Calculated properties

compound  space group  case  theory  remark  result  experiment
Co₃NiP₄  Pm  neutral P vacancy defect (next to 5 Co and 1 Ni), 32-site supercell  r²SCAN+rVV10  -  density of states within about 0.4 eV of the Fermi level 0.453 states/eV per atom  -
KLaFe₂O₆  P4/mmm  neutral K-on-La antisite, 40-site supercell  r²SCAN+rVV10  -  density of states within about 0.4 eV of the Fermi level 0.183 states/eV per atom; spin polarisation near the Fermi level 7.66 %; largest spin moment on one atom 3.157 μB  -
Co₃PdNi₃  R3  neutral Pd-on-Co antisite, 28-site supercell  SOGGA  -  density of states within about 0.4 eV of the Fermi level 1.175 states/eV per atom; spin polarisation near the Fermi level -65.73 %; net spin moment of the cell 28.31 μB; largest spin moment on one atom 1.769 μB  -
monoclinic Cu2GeS3  Cc  -  SevenNet-0+D3(BJ) (machine-learned potential)  -  formation energy -0.39 eV per atom  formation enthalpy = -213.7 kJ/mol (298 K, EMF with Cu4RbCl3I2 solid electrolyte)
In₂AsPS₆  Imm2  -  revTPSS  doubtful: it includes the strain energy of another functional's geometry  energy of mixing from InPS3 and InAsS3 in the Immm structure 1.523 meV/atom  -
LuCu6O8  Fm-3m  -  PBEsol+DMFT  -  largest lasting moment of a d shell in the paramagnet 0.552 μB; largest instantaneous moment of a d shell 0.901 μB  -
HfZr₃S₆Se₂  P2/m  substitutional Te impurity at the Se site, with 12.5% tellurium  r²SCAN+D3(BJ)  -  lattice constant a 6.399 Å; lattice constant b 3.697 Å; lattice constant c 12.01 Å; mean distance from the doped site to its 3 nearest neighbours 2.864 Å; change in volume per atom 1.099 %  -
Hf₃RhCu₂  P4/mmm  -  DFT (r2SCAN)  -  theoretical band gap 0.00 eV  -
YInBi₂  -  (110) slab, roughly 9 Å in thickness, outermost Y sites occupied by Sc  DFT (PBEsol)  -  work function 3.97 eV  -
Cr4AgZnS8  F-43m  -  mBEEF  doubtful: it includes the strain energy of another functional's geometry  formation energy -0.84 eV per atom  -
MgPt₆Al  P4/mmm  neutral Pt vacancy defect (next to 4 Al and 8 Pt), 32-atom cell, μi = μi(pure element)  DFT (r2SCAN)  -  formation energy 1.42 eV  -
Hf₃Ta₄C₇  R3̄m  -  MACE-MPA-0 (machine-learned potential)  -  bulk modulus 336 GPa  -
TiAl  P3m1  substitutional Ta impurity at the Ti site (site 1 of 5), 1-in-20 replacement  rev-vdW-DF2  doubtful: it includes the strain energy of another functional's geometry  substitution energy 0.38 eV  -
tetragonal PtS  -  substitutional P impurity at the S site, +1.5% (001) epitaxial strain, dopant fraction 1/16  MACE-MPA-0 (machine-learned potential)  -  substitution energy 0.18 eV  -
La₂Ru₂Al  Immm  neutral La-on-Al antisite, 35-site supercell  DFT (r2SCAN)  -  mean outward shift of the defect site's first shell of neighbours 0.221 Å; largest shift of a host atom 0.259 Å  -
YScIn₂N₄  P2₁/m  substitutional La impurity at the Y site, 1-in-4 replacement  r²SCAN+SOC  doubtful: it includes the strain energy of another functional's geometry  substitution energy 1.46 eV  -
Nb₃SiC  Cmcm  -  DFT (r2SCAN)  -  density of states within about 0.4 eV of the Fermi level 0.418 states/eV per atom  -
GdPt₂In  P6₃/mmc  (101̄0) facet, d_slab = 7.9 Å  DFT (PBEsol)  -  work function 3.89 eV  -
Hf₄S₂Se₅Te  Pm  substitutional Sb impurity at the Se site (site 4 of 5), 1-in-20 replacement  DFT (r2SCAN)  doubtful: it includes the strain energy of another functional's geometry  substitution energy 2.98 eV  -
Ti3AlC  R-3m  Sn substituting for Al, 1 in 7  PET-MAD-S 1.6 (machine-learned potential)  -  substitution energy -0.34 eV  -
TaSnS₂Se₂  P3̄m1  neutral Sn-on-Ta antisite, 24-atom cell, μi = μi(pure element)  revTPSS  doubtful: it includes the strain energy of another functional's geometry  formation energy 1.80 eV  -
CaMn₂As₂  P3̄m1  substitutional Si impurity at the As site, 1-in-12 replacement  hybrid DFT (HSE06)  -  theoretical widest gap near the Fermi level 0.301 eV; theoretical gap between filled and empty levels 0.000 eV  -
MgZr₃  Pmmn  -  r²SCAN+SOC  -  formation energy 0.04 eV per atom  -
double perovskite MgLa₂RhO₆  -  -  DFT (r2SCAN)  -  lattice constant a 5.582 Å; lattice constant b 5.621 Å; lattice constant c 9.597 Å; density 6.764 g/cm³; mean distance to the nearest neighbour 2.084 Å; β of the conventional cell 125.2 °  a = 5.579 Å (powder, X-ray diffraction, on the paper's own axes)
VMn3Te8  R-3m  -  hybrid DFT (HSE06)  -  magnetic moment 0.89 μB per atom  -
Mg₂Zn₄GeO₈  I4/mmm  -  rigid-ion Morse (force field)  -  bulk modulus 156 GPa  -
Mn4RhCo3  I4/mmm  -  BEEF-vdW  -  density of states within about 0.2 eV of the Fermi level 0.778 states/eV per atom; spin polarisation near the Fermi level 77.20 %; largest spin moment on one atom 3.016 μB  -
Co4B6O13  I-43m  -  r²SCAN+rVV10  not the ground state  theoretical widest gap near the Fermi level 1.703 eV; theoretical gap between filled and empty levels 1.703 eV  -
V₅S₄  I4/m  substitutional Ni impurity at the vanadium site (7-fold site), 1-in-15 replacement  BLYP  doubtful: it includes the strain energy of another functional's geometry  substitution energy 1.01 eV  -
Hf3AlC2 MAX phase  P63/mmc  neutral Al vacancy, 36-atom cell  DFT (PBEsol)  -  density of states within about 0.4 eV of the Fermi level 0.331 states/eV per atom  -
LiNd₂O₃H  Immm  -  DFT (PBEsol)  -  lattice constant a 3.426 Å; lattice constant b 3.644 Å; lattice constant c 12.43 Å; density 7.374 g/cm³; mean distance to the nearest neighbour 2.038 Å; shortest distance between two atoms 1.713 Å  a = 3.485, b = 3.684, c = 12.644 Å (298 K, neutron powder diffraction, on the paper's own axes)
SnSi₃C  R3m  neutral Si vacancy defect (site 1 of 6), 40-atom cell, μi = μi(pure element)  r²SCAN+SOC  -  formation energy 1.67 eV  -